DFT results

LMBJ gives ordered GaTe₀.₂₅Se₀.₇₅ (No. 31) a theoretical max. energy gap near E_F of 1.622 eV and a theoretical energy gap between occupied and unoccupied states of 1.622 eV. HISS predicts that In₃Ga₄P₅As₂ (No. 8) has a theoretical max. energy gap near E_F of 1.425 eV and a theoretical energy gap between occupied and unoccupied states of 1.425 eV. revM06 gives β-osmium tetraphosphide a theoretical max. energy gap near E_F of 3.779 eV and a theoretical energy gap between occupied and unoccupied states of 3.779 eV. Experiment gives it a band gap of 0.6 eV (h, triclinic, powder, 450 to 500 K, thermal gap, twice the resistivity activation energy, resistivity vs temperature). HISS predicts that neutral Sᵢ in Zn₇S₅Te₂ (No. 8) (28-atom host supercell) has a theoretical max. energy gap near E_F of 2.437 eV and a theoretical energy gap between occupied and unoccupied states of 2.437 eV. PBEsol predicts that vanadium replacing niobium (6-fold site) in hexagonal perovskite Ba₅Nb₄O₁₅ (1 of 4 replaced) has a theoretical max. energy gap near E_F of 1.891 eV and a theoretical energy gap between occupied and unoccupied states of 1.891 eV. Experiment gives undoped Ba5Nb4O15 (P-3m1) a band gap of 3.59 eV (powder, UV-vis diffuse reflectance). r²SCAN+rVV10 predicts that Bi substituting for Se in AgSe2NbO7 (Cmcm) (1 in 8) has a theoretical max. energy gap near E_F of 1.498 eV and a theoretical energy gap between occupied and unoccupied states of 0.363 eV. In the lab, undoped AgSe2NbO7 (Cmcm) shows a band gap of 3.12 eV (powder, 295 K, diffuse reflectance). HSE06 gives P_S in ordered MgS₀.₂₅Se₀.₇₅ (No. 31) (1 of 4 replaced) a theoretical max. energy gap near E_F of 2.039 eV, a theoretical energy gap between occupied and unoccupied states of 1.425 eV, a total spin magnetic moment of the cell of 1 Bohr magnetons and a highest spin magnetic moment among all atomic sites of 0.474 Bohr magnetons. HSE06 gives S_O (site 1 of 3) in calcium metavanadate (No. 12) (1 of 36 replaced) a theoretical max. energy gap near E_F of 3.369 eV and a theoretical energy gap between occupied and unoccupied states of 3.369 eV. N12 gives Bi substituting for Sn in SnTiO3 (P-1) (1 in 6) a theoretical max. energy gap near E_F of 1.899 eV and a theoretical energy gap between occupied and unoccupied states of 0.041 eV. Measurements on undoped SnTiO3 (R-3) find a band gap of 1.82 eV (powder, diffuse reflectance). r2SCAN gives Si_Ge in LiNbO3-type zinc metagermanate (No. 161) (1 of 8 replaced) a theoretical max. energy gap near E_F of 2.635 eV and a theoretical energy gap between occupied and unoccupied states of 2.635 eV. GW (G0W0@PBE) predicts that Y_V in zircon-type scandium vanadate (No. 141) (1 of 6 replaced) has a theoretical max. energy gap near E_F of 4.434 eV and a theoretical energy gap between occupied and unoccupied states of 4.434 eV. In the lab, undoped ScVO4 (I41/amd) shows an optical gap of 3.49 eV (77 K, lowest band of the luminescence excitation spectrum). GAM gives ordered PbS₀.₆₂₅Se₀.₃₇₅ (No. 8) a theoretical max. energy gap near E_F of 0.656 eV and a theoretical energy gap between occupied and unoccupied states of 0.656 eV. MS-B86bl gives vanadium pentoxide (No. 12) a theoretical max. energy gap near E_F of 1.992 eV and a theoretical energy gap between occupied and unoccupied states of 1.992 eV. Experimentally, V2O5 (Pmmn) has a band gap of 2.3 eV. r2SCAN gives Fe substituting for Hg in Cu2HgSiSe4 (Pmn21) (1 in 4) a theoretical max. energy gap near E_F of 0.472 eV and a theoretical energy gap between occupied and unoccupied states of 0.472 eV. HSE06 predicts that Cd₄AlZn₇S₁₂ (No. 156) (intermediate pair configuration) has a theoretical max. energy gap near E_F of 2.307 eV and a theoretical energy gap between occupied and unoccupied states of 0.000 eV. HSE06 gives Y₃RuO₇ (No. 20) (remark: not the ground state) a theoretical max. energy gap near E_F of 2.158 eV, a theoretical energy gap between occupied and unoccupied states of 2.158 eV and a highest spin magnetic moment among all atomic sites of 1.862 Bohr magnetons. HSE06 gives neutral Brᵢ in LiBrF₄ (No. 82) (48-atom host supercell) (remark: doubtful) a theoretical max. energy gap near E_F of 1.899 eV, a total spin magnetic moment of the cell of 0.000 Bohr magnetons and a highest spin magnetic moment among all atomic sites of 0.000 Bohr magnetons. mBEEF predicts that Pb_Al in Cs₂LiAlCl₆ (No. 225) (1 of 4 replaced) has a theoretical max. energy gap near E_F of 4.749 eV and a theoretical energy gap between occupied and unoccupied states of 0.206 eV. r2SCAN gives P_O (site 6 of 6) in Lu₄Hf₃O₁₂ (No. 2) (1 of 24 replaced) a theoretical max. energy gap near E_F of 2.011 eV and a theoretical energy gap between occupied and unoccupied states of 1.104 eV. HSE06 predicts that Pt_Bi in bismuth oxytelluride (No. 139) (1 of 10 replaced) has a theoretical max. energy gap near E_F of 1.199 eV and a theoretical energy gap between occupied and unoccupied states of 0.000 eV. PBEsol gives Na_Li in LiSr₂SiO₄F (No. 11) (1 of 4 replaced) a theoretical max. energy gap near E_F of 4.789 eV and a theoretical energy gap between occupied and unoccupied states of 4.789 eV. HSE06+D3(BJ) predicts that neutral Heᵢ in vanadium(II) bromide (No. 164) (27-atom host supercell) (remark: not the ground state) has a theoretical max. energy gap near E_F of 3.812 eV, a theoretical energy gap between occupied and unoccupied states of 3.812 eV, a total spin magnetic moment of the cell of 27 Bohr magnetons and a highest spin magnetic moment among all atomic sites of 2.736 Bohr magnetons. HSE06 gives a neutral Cd vacancy (site 1 of 2) in Cd2Zn3Te5 (R3m) (40-atom cell) a theoretical max. energy gap near E_F of 1.607 eV and a theoretical energy gap between occupied and unoccupied states of 0.000 eV. As measured, Cd0.4Zn0.6Te (alloy, zincblende, F-43m) has an optical gap of 1.7 eV (film, direct, thermally evaporated, annealed at 400 C in Ar, UV-VIS-NIR spectroscopy). B1WC predicts that Mo substituting for In in zinc-blende InP (F-43m) (1 in 16) (remark: doubtful: the run may have ended in a false, metastable or unconverged electronic or spin state) has a theoretical max. energy gap near E_F of 0.565 eV and a theoretical energy gap between occupied and unoccupied states of 0.000 eV. In the lab, undoped InP (zincblende, F-43m) shows a band gap of 1.34 eV (300 K, direct). RS-DDH predicts that neutral V_Cr (site 1 of 2) in ScAgCr₂O₈ (No. 119) (36-atom host supercell) has a theoretical max. energy gap near E_F of 1.748 eV, a theoretical energy gap between occupied and unoccupied states of 1.748 eV, a total spin magnetic moment of the cell of 4 Bohr magnetons and a highest spin magnetic moment among all atomic sites of 0.647 Bohr magnetons. HISS gives P_S (site 2 of 7) in Ag₄CdGe₂S₇ (No. 9) (1 of 14 replaced) a theoretical max. energy gap near E_F of 1.332 eV, a theoretical energy gap between occupied and unoccupied states of 1.332 eV, a total spin magnetic moment of the cell of 1 Bohr magnetons and a highest spin magnetic moment among all atomic sites of 0.362 Bohr magnetons. DSH predicts that S_O (next to 1 Nb) in Mg₃Nb₂O₈ (No. 12) (1 of 16 replaced) has a theoretical max. energy gap near E_F of 4.910 eV and a theoretical energy gap between occupied and unoccupied states of 4.910 eV. PBEsol predicts that Na_V in magnesium orthovanadate (No. 64) (1 of 4 replaced) has a theoretical max. energy gap near E_F of 1.851 eV and a theoretical energy gap between occupied and unoccupied states of 0.000 eV. Experiment gives undoped Mg3V2O8 (Cmce) an optical gap of 3.85 eV (fundamental absorption boundary, optical absorption). r²SCAN+D3(BJ)-ATM predicts that N substituting for O in HfO2 (Pbcn) (1 in 16) has a theoretical max. energy gap near E_F of 3.005 eV and a theoretical energy gap between occupied and unoccupied states of 1.605 eV. Measurements on undoped HfO2 (phase not stated) find a band gap of 5.55 eV. HSE06 gives neutral Cuᵢ in Ag₂HgSiSe₂Te₂ (No. 5) (32-atom host supercell) a theoretical max. energy gap near E_F of 0.722 eV and a theoretical energy gap between occupied and unoccupied states of 0.000 eV. HSE06 predicts that Ca_Mg in MgAuCuO₄ (No. 74) (1 of 4 replaced) (remark: doubtful) has a theoretical max. energy gap near E_F of 1.517 eV. HSE06 gives RbH₄VO₂F₄ (No. 15) (remark: doubtful) a theoretical max. energy gap near E_F of 3.733 eV.